formula, space group, measured, theory, remark, result
Ge₂Ga₂Se₅, P-3m1, -, rev-vdW-DF2, -, density 5.643 g/cm3; mean NN distance 2.654 Å; unit-cell edge length a 3.835 Å; unit-cell edge length c 15.70 Å; mean radius of the first coordination shell around the selenium site 2.729 Å
GaLuO3, Cm, GaLuO3 (phase not stated): density = 8.8 g/cm³, PBE, "doubtful: the cells may differ in a second way, such as a distortion that only some of them made, so their differences needn't come from the stated change", density 8.358 g/cm3; mean NN distance 2.033 Å; unit-cell edge length a 12.78 Å; b-axis lattice constant 3.046 Å; unit-cell edge length c 6.155 Å; conventional unit-cell parameter β 103.8 °
GaIn₂BSb₄, Pm, -, PBE, -, density 5.546 g/cm3; mean NN distance 2.551 Å; unit-cell edge length a 7.279 Å; b-axis lattice constant 4.333 Å; unit-cell edge length c 7.568 Å; conventional unit-cell parameter β 90.06 °
Nb₂Si₃C₅, R3m, -, PBEsol, -, density 4.670 g/cm3; mean NN distance 1.946 Å; unit-cell edge length a 3.167 Å; unit-cell edge length c 40.55 Å; average Nb-site bond length (4 nearest neighbors) 2.060 Å
CuAu-ordered Ga2PAs, P-4m2, -, PBE, -, density 4.580 g/cm3; mean NN distance 2.421 Å; unit-cell edge length a 3.979 Å; unit-cell edge length c 5.618 Å; average Ga-site bond length (4 nearest neighbors) 2.436 Å
CdZnSSe, R3m, -, PBEsol, -, density 5.115 g/cm3; mean NN distance 2.439 Å; unit-cell edge length a 4.016 Å; unit-cell edge length c 20.14 Å; average Zn-site bond length (4 nearest neighbors) 2.414 Å
wurtzite aluminum antimonide, P6₃mc, "AlSb (cubic, F-43m): density = 4.26 g/cm³ (298 K)", PBE, -, density 4.084 g/cm3; mean NN distance 2.695 Å; unit-cell edge length a 4.394 Å; unit-cell edge length c 7.233 Å; shortest interatomic distance involving Al 2.695 Å
SbO2Br, P4/mmm, -, PBE, -, density 4.696 g/cm3; mean NN distance 2.141 Å; unit-cell edge length a 3.881 Å; unit-cell edge length c 5.485 Å
SnWS4, P2/m, -, rev-vdW-DF2, -, density 5.661 g/cm3; mean NN distance 2.446 Å; unit-cell edge length a 5.556 Å; b-axis lattice constant 3.457 Å; unit-cell edge length c 6.587 Å; conventional unit-cell parameter β 92.72 °
MnP-type nickel monosilicide, Pnma, "density = 5.86 g/cm³ (B31 (MnP type)), a = 5.178, b = 3.331 Å (orthorhombic Pnma, Pnma setting, powder XRD, on the paper's own axes)", PBE, -, density 5.896 g/cm3; mean NN distance 2.288 Å; unit-cell edge length a 5.197 Å; b-axis lattice constant 3.341 Å; unit-cell edge length c 5.631 Å; average Ni-site bond length (10 nearest neighbors) 2.492 Å
NbWSe₄, Cmmm, -, PBEsol, -, density 7.555 g/cm3; mean NN distance 2.501 Å; unit-cell edge length a 8.792 Å; b-axis lattice constant 8.860 Å; unit-cell edge length c 3.344 Å; average Se-site bond length (3 nearest neighbors) 2.521 Å
Ti2PN, P4/mmm, -, PBE, -, density 4.602 g/cm3; mean NN distance 2.329 Å; unit-cell edge length a 3.293 Å; unit-cell edge length c 4.681 Å; average Ti-site bond length (6 nearest neighbors) 2.333 Å